Calculated properties

According to DFT (PBE), Ru (space group Fm-3m) has a near-Fermi-level density of states (DOS, window half-width ≈ 0.2 eV) of 1.046 states/eV per atom and an average electron speed at the Fermi level of 7.030 10⁵ m/s.
According to DFT (PBE), an isolated sheet of ReNbS4 has a calculated minimum direct band gap of 1.524 eV.
At the DFT (r2SCAN) level, Mn4CsO8 (space group I4/m) shows a magnetic moment of 1.0 μB per atom.
According to HSE06@PBE, ordered Ba0.5Sr0.5FCl (space group Imma) has a calculated minimum direct band gap of 7.088 eV.
At the DFT (PBEsol) level, a sheet of InGaS2 shows a m_h* (harmonic average over directions) of 3.350 m_e.
At the PET-OMAD-S (machine-learned potential) level, willemite-II Si3N4 (uniaxially strained by -1% along [111]) shows an atomic volume of 10 A^3/atom. Experimentally, unstrained Si3N4 (P63/m) has a volume of 10.39 Å³/atom (150 K, diffraction).
According to PET-MAD-S 1.6 (machine-learned potential), In2GaBN4 (space group P3m1) has an atomic volume of 12 A^3/atom.
At the DFT (PBEsol) level, W7Ta (space group P-4m2) shows a mass density of 18.87 g/cc, a ⟨d_NN⟩ of 2.598 Å, a length of lattice vector a of 5.056 Å, a unit-cell edge length c of 5.054 Å and a mean distance between the tantalum site and the 14 closest atoms of 2.937 Å.